Computed values

crystal  space group  system  experiment  method  remark  result
ScTaO$_4$ (scandium tantalate)  P2$_1$/c, monoclinic  -  -  PBE  -  V/N 12 Å³/atom
Sr2ZnS3  Pnma  +1.2% biaxial strain in the (001) plane  -  PBE  -  V/N 24 Å³/atom
MgCd$_2$ZnTe$_4$  P3m1, trigonal  -  -  r2SCAN  -  enthalpy of formation -0.7 eV per atom
4H-Ag  P63/mmc  started as P63/mmc  -  r2SCAN  -  density of states within about 0.2 eV of the Fermi energy 0.263 states/eV per atom
ScInN$_2$  P4/mmm, tetragonal  +1% strain along the [110] axis, no transverse cell relaxation  -  PET-MAD-S 1.6 (machine-learned potential)  without LO-TO splitting  highest Γ-point phonon frequency 517 1/cm
MgCd$_2$S$_3$  P6$_3$mc, hexagonal  (10$\bar{1}$0) biaxial strain, ε = -2%  -  LDA  -  theoretical lowest direct band-gap energy E$_{dir}$ 1.358 eV
Mg$_5$ZnO$_6$  P2/m, monoclinic  -3.6% strain along the [001] axis, no transverse cell relaxation  -  PBE  -  static relative permittivity 11
W$_3$CrO$_{12}$  P4, tetragonal  -  -  PBEsol  -  enthalpy of formation -2.0 eV per atom
InBNSb  P3m1, trigonal  -  -  r2SCAN  -  bulk modulus B 97 GPa
AlP (aluminum phosphide)  Pa$\bar{3}$, cubic  at the lattice parameters of AlAs  unstrained AlP (F-43m): bulk modulus 95 GPa  r²SCAN+D3(BJ)  -  bulk modulus B 53 GPa
Rb$_2$KVF$_6$  Fm$\bar{3}$m, cubic  [111] axis strained uniaxially by -1.2%  unstrained Rb2KVF6 (Fm-3m): volume 17.36 Å³/atom (diffraction)  PBE  -  V/N 18 Å³/atom
CoCu  P-6m2  -  -  optB86b-vdW  -  V/N 11 Å³/atom
Al4P3As  Pm  -  -  vdW-DF-C09  doubtful: it includes the strain energy of another functional's geometry  energy relative to the Amm2 ordering -0.531 meV per atom
Mo$_4$S$_3$Se$_4$Te  Pm, monoclinic  [010] axis strained uniaxially by -0.5%  -  GFN1-xTB (tight binding)  doubtful: it relaxed to a cell whose proportions differ from the given one's by over 8%  V/N 19 Å³/atom
Pb$_2$GeSi$_5$  Cmm2, orthorhombic  -  -  PET-OMat-S (machine-learned potential)  -  lowest optical phonon frequency at Γ (imaginary shown as negative) 39.23 1/cm
MgGeO$_3$ (magnesium metagermanate)  R32, rhombohedral  -  MgGeO3 (Pbca): optical gap 5.68 eV (polycrystal, 295 K, diffuse reflectance)  PBE  -  theoretical electronic band gap 3.1 eV
SnSi$_3$O$_8$  C2, monoclinic  -  -  WC  doubtful  orientationally averaged effective hole mass (harmonic average) 4.612 m0
dhcp lanthanum  P6$_3$/mmc, hexagonal  initial structure: P63/mmc  -  r2SCAN  doubtful  mean Fermi velocity ⟨v$_F$⟩ 2.547 10⁵ m/s
LaSbIn2O6  P-3m1  at 6 GPa  -  PBEsol  -  volume strain ε$_V$ -3.854 %
In$_2$Te$_5$ (diindium pentatelluride)  I4/m, tetragonal  -  -  HSE06@PBE  -  theoretical lowest direct band-gap energy E$_{dir}$ 1.338 eV
PtNi$_2$  P2$_1$/m, monoclinic  non-spin-polarized  -  LDA  -  V/N 12 Å³/atom
SnO$_2$ (tin dioxide)  C222$_1$, orthorhombic  -  SnO2 (tetragonal, P42/mnm): formation enthalpy -1.995 eV/atom (298.15 K)  rSCAN  doubtful: it includes the strain energy of another functional's geometry  enthalpy of formation -1.4 eV per atom
In$_3$Tl$_2$AlSb$_6$  C222, orthorhombic  -  -  PBEsol  -  V/N 34 Å³/atom
PdBi  P6$_3$/mmc, hexagonal  -  -  LDA  -  density of states within about 0.2 eV of the Fermi energy 0.464 states/eV per atom; mean Fermi velocity ⟨v$_F$⟩ 8.473 10⁵ m/s
Zr$_4$SSe$_6$Te  P3m1, trigonal  (0001) biaxial strain, ε$_∥$ = +1%, ε$_⊥$ = 0  -  LDA  -  density of states within about 0.4 eV of the Fermi energy 0.170 states/eV per atom
ZrNbTi$_2$Si$_4$  Pmm2, orthorhombic  5 GPa  -  r2SCAN  -  density of states within about 0.2 eV of the Fermi energy 0.498 states/eV per atom
Al$_2$ZrO$_5$  Cmcm, orthorhombic  (001) biaxial strain, ε = +1%  -  r2SCAN  -  orientationally averaged effective hole mass (harmonic average) 1.152 m0; strain-induced change in total energy 2.163 meV per atom; mean in-plane normal stress in the tension-positive convention 3.088 GPa
zinc-blende InAs  F-43m  +1.5% uniaxial strain along [111]  unstrained InAs (F-43m): highest zone-centre phonon 221.8 cm⁻¹ (polycrystal, 295 K, micro-Raman)  LDA  without LO-TO splitting  highest Γ-point phonon frequency 213 1/cm
zinc-blende gallium nitride  F$\bar{4}$3m, cubic  10 GPa  GaN (wurtzite, P63mc) at ambient pressure: bulk modulus 210 GPa (300 K, adiabatic, from the measured elastic constants)  GFN1-xTB (tight binding)  -  bulk modulus B 142 GPa
Ba2ZrTiO6  Fm-3m  -  Ba2ZrTiO6 (alloy, Pm-3m): band gap 3.3 eV (diffuse reflectance)  r²SCAN0  -  theoretical electronic band gap 5.1 eV
MgHg$_4$S$_5$  I$\bar{4}$, tetragonal  [110] axis strained uniaxially by -1.5%  -  PBEsol  doubtful: the gap is so narrow that the bands may be crossed or inverted  theoretical lowest direct band-gap energy E$_{dir}$ 0.140 eV
WMoN  R3m, rhombohedral  at the lattice parameters of TaMoN  -  LDA  -  density of states within about 0.2 eV of the Fermi energy 0.569 states/eV per atom; mean Fermi velocity ⟨v$_F$⟩ 4.020 10⁵ m/s